Calculated properties

[HSE06 hybrid DFT] Rh3Zn2As (P-3m1, No. 164), lattice fixed to that of Rh3Zn2Sb: calculated band gap = 0.0 eV
[PET-MAD-S 1.6 (machine-learned potential)] Sc4ZrS (C2/c, No. 15): volume per atom = 23 Å³ per atom
[PET-OMat-S (machine-learned potential)] Mg2Y3Al (P-3m1), on the lattice of Mg2Y3In: B0 = 41 GPa
[r2SCAN meta-GGA] Ba2Sc2O5 (P21/c, No. 14): density = 3.740 g/cm3, mean NN distance = 2.103 angstrom, length of lattice vector a = 9.055 angstrom, b = 7.269 angstrom, cell length c = 6.246 angstrom, conventional-cell β = 106.2 degrees
[GGA-PBEsol] TiAlO3 (R-3, No. 148), biaxial ε∥ = +1.5%, (0001) plane: density of states N(E) averaged over approximately EF ± 0.2 eV = 0.407 states/eV per atom, electron spin polarization in an energy window around EF = 98.91 %, largest local magnetic moment (spin contribution) = 0.831 Bohr magnetons, energy relative to the unstrained structure = 5.371 meV atom⁻¹, ⟨σ∥⟩ (tension positive) = 6.176 GPa
[GGA-PBEsol] Fe3N (triiron nitride) (P-6m2, No. 187): density = 8.331 g/cm3, mean NN distance = 2.052 angstrom, length of lattice vector a = 2.554 angstrom, cell length c = 6.404 angstrom, mean first-shell distance at the Fe site = 2.313 angstrom [experiment: Fe3N (P6322): density 7.36 g/cm³]
[PET-OMat-S (machine-learned potential)] ScIn2Al2N5 (R3m), R3m order with 30% unlike pairs: energy relative to the R3m ordering with 20% unlike pairs = -4.270 meV atom⁻¹
[MACE-MPA-0 (machine-learned potential)] Hg6SSeTe4 (P3m1, No. 156): B0 = 36 GPa
[HSE06 hybrid DFT] InAlWO6 (P-31c), +2.4% biaxial strain in the (11-20) plane, other dimensions held: calculated band gap = 3.8 eV
[HSE06 hybrid DFT] Ba2LaRuO6 (R-3, No. 148), -0.8% [1-100] uniaxial strain: largest local magnetic moment (spin contribution) = 2.195 Bohr magnetons, energy relative to the unstrained structure = -0.081 meV atom⁻¹, applied uniaxial stress (σ > 0 for tension) = -0.083 GPa [experiment: unstrained Ba2LaRuO6 (P-1): ordered moment 1.96 μB (powder, for Ru, neutron diffraction)]
[GGA-PBEsol] A15 Nb3Si, biaxial ε∥ = -2.25%, (001) plane: volume per atom = 16 Å³ per atom [experiment: unstrained Nb3Si (Pm-3m): volume 18.79 Å³/atom (diffraction)]
[r2SCAN+D3(BJ)] TiMo3SSe7 (Cm, No. 8), at 2 GPa: length of lattice vector a = 25.50 angstrom, b = 3.296 angstrom, cell length c = 5.745 angstrom, density = 6.499 g/cm3, mean NN distance = 2.486 angstrom, minimum distance from Se to its nearest neighbors = 2.515 angstrom